Computed values

1. Rb₂CaMnF₆ (No. 123): PBE+U lattice constant a 4.426 Å, lattice constant c 8.771 Å
2. Bi₂SbTe₃ (No. 164): LDA lattice constant a 4.716 Å, lattice constant c 9.575 Å, density 8.305 g/cm³, mean distance to the nearest neighbour 3.147 Å
3. wurtzite SiC: PBE lattice constant a 3.092 Å, lattice constant c 5.074 Å, density 3.170 g/cm³, mean distance to the nearest neighbour 1.893 Å, shortest distance from Si to its first shell of neighbours 1.893 Å, longest distance from Si to its first shell of neighbours 1.907 Å [observed: a = 3.08 Å (2H, approximate value), density 3.2 g/cm³ (2H wurtzite, single crystal, X-ray density, X-ray diffraction)]
4. BaMnSb₂ (No. 139): PBEsol lattice constant a 4.377 Å, lattice constant c 24.02 Å, density 6.290 g/cm³, mean distance to the nearest neighbour 2.997 Å [observed: a = 4.53, c = 24.34 Å (diffraction)]
5. HfSSe (P21/m), -1.6% uniaxial strain along [001]: PBE+D3(BJ) lattice constant a 5.987 Å, lattice constant b 3.672 Å, lattice constant c 6.222 Å, density 7.030 g/cm³, mean distance to the nearest neighbour 2.567 Å, shortest distance from Hf to its first shell of neighbours 2.528 Å
6. Au₂Bi₂PNCl₂ (No. 160): rVV10 lattice constant a 4.003 Å, lattice constant c 43.07 Å, density 7.733 g/cm³, mean distance to the nearest neighbour 2.509 Å, shortest distance from Au to its first shell of neighbours 2.313 Å, longest distance from Au to its first shell of neighbours 2.470 Å
7. TbCo₇O₁₂ (No. 204): PBE+U lattice constant a 7.165 Å
8. In₃ScO₆ (No. 146): PBEsol lattice constant a 5.464 Å, lattice constant c 14.50 Å, density 6.449 g/cm³, mean distance to the nearest neighbour 2.104 Å, shortest distance from O to its first shell of neighbours 2.069 Å, longest distance from O to its first shell of neighbours 2.273 Å
9. MgSnO₂ (No. 74), 2 GPa: PBE+D3(BJ) lattice constant a 5.502 Å, lattice constant b 5.556 Å, lattice constant c 8.122 Å, density 4.682 g/cm³, mean distance to the nearest neighbour 2.050 Å, shortest distance from Mg to its first shell of neighbours 1.997 Å
10. thortveitite-type Y₂Si₂O₇, (100) in-plane biaxial strain of -0.75%: PBEsol lattice constant a 6.888 Å, lattice constant b 8.899 Å, lattice constant c 4.704 Å, density 4.065 g/cm³, mean distance to the nearest neighbour 1.743 Å, shortest distance from O to its first shell of neighbours 1.630 Å [observed: Y2Si2O7 (C2/m): a = 6.873, b = 8.97, c = 4.718 Å (298 K, on the paper's own axes); unstrained Y2Si2O7 (keiviite, monoclinic, thortveitite group, C2/m): density 4.05 g/cm³]
11. Ge₉Si (No. 160): PBE lattice constant a 4.049 Å, lattice constant c 49.53 Å, density 4.830 g/cm³, mean distance to the nearest neighbour 2.469 Å, shortest distance from Ge to its first shell of neighbours 2.426 Å, longest distance from Ge to its first shell of neighbours 2.497 Å
12. Mg3Zn5S7Se (P3m1): PBEsol lattice constant a 3.884 Å, lattice constant c 25.48 Å, density 3.507 g/cm³, mean distance to the nearest neighbour 2.355 Å